DFT results

Q: What does HSE06@PBE give for PtK$_{2}$F$_{6}$ [P-3m1, trigonal]?
A: The calculated minimum vertical band gap is 4.681 eV.

Task: estimate the HSEsol result for Ga$_{2}$InAs$_{3}$ [Imm2, orthorhombic].
Answer: calculated minimum vertical band gap 1.069 eV

Task: estimate the GGA-PBE result for the (11-20) surface of PbSnSSe [R3m] (4.3 Å film).
Answer: calculated minimum vertical band gap 1.536 eV

Q: What does GGA-PBEsol give for a film, in (100) orientation, of ordered Mg$_{0.8}$Zn$_{0.2}$O (approximately 9 Å thick, {211} in cubic notation) (remark: doubtful: the gap is so narrow that the bands may be crossed or inverted)?
A: The calculated minimum vertical band gap is 0.093 eV.

Task: estimate the HSE06@PBE result for a (11-20)-oriented ordered Al$_{0.5}$In$_{0.5}$N surface [R3m, rhombohedral] (8.2 Å thin film).
Answer: calculated minimum vertical band gap 1.963 eV
As measured, Al0.5In0.5N (alloy, wurtzite, P63mc) has an optical gap of 2.56 eV (film, sputtered on sapphire, degenerate n-type 10^20-10^21 cm-3, Burstein-Moss shifted).

Q: What does GGA-PBE give for a (010)-oriented orthorhombic MgSiN$_{2}$ surface (16.2 Å thin film)?
A: The calculated minimum vertical band gap is 3.207 eV.
Experiment gives MgSiN2 (Pna21) a smallest direct gap of 6.35 eV (film, optical transmittance).

Task: estimate the HSE result for alpha-cristobalite-like CO$_{2}$.
Answer: calculated minimum vertical band gap 9.066 eV

Task: estimate the GGA-PBE result for a (0001)-oriented corundum-type In$_{2}$O$_{3}$ surface [R-3c, rhombohedral] (14.5 Å thin film).
Answer: calculated minimum vertical band gap 1.305 eV
In the lab, bulk In2O3 (bixbyite, Ia-3) shows an optical gap of 3.71 eV.

Task: estimate the LDA result for an ultrathin sheet of MgCl$_{2}$ [Pmma, orthorhombic] (thickness 1 layer).
Answer: calculated minimum vertical band gap 4.448 eV
When bulk MgCl2 (R-3m) is measured, the band gap is 9.2 eV.

Q: What does HSE06@PBE give for GaInTe$_{5}$ [I-4, tetragonal]?
A: The calculated minimum vertical band gap is 1.496 eV.

Task: estimate the HSE06+D3(BJ) result for ordered SrZr$_{0.5}$Ti$_{0.5}$O$_{3}$ [I4/m, tetragonal].
Answer: calculated minimum vertical band gap 4.418 eV

Q: What does GGA-PBEsol give for a (001)-oriented orthorhombic TaNaO$_{3}$ surface [Pnma, orthorhombic] (5.5 Å thin film)?
A: The calculated minimum vertical band gap is 3.566 eV.
Experiment gives bulk TaNaO3 (perovskite, Pnma) a band gap of 4.0 eV (approximate).

Q: What does SCAN give for WSSe [R3m, rhombohedral]?
A: The calculated minimum vertical band gap is 1.866 eV.
Experimentally, WSSe (alloy, P63/mmc) has an optical gap of 1.77 eV (1 layer, micro-photoluminescence peak).

Task: estimate the HSE06@PBE result for ordered Cd$_{0.5}$Hg$_{0.5}$BeS$_{2}$ [P3m1, trigonal].
Answer: calculated minimum vertical band gap 1.896 eV

Q: What does GGA-PBEsol give for a (010)-oriented ordered Mg$_{0.25}$Cd$_{0.75}$S surface [P2$_{1}$/m, monoclinic] (7.6 Å thin film)?
A: The calculated minimum vertical band gap is 0.517 eV.

Task: estimate the optB88-vdW result for a sheet of 1T-HfS2 [P-3m1] (3 layers).
Answer: calculated minimum vertical band gap 2.013 eV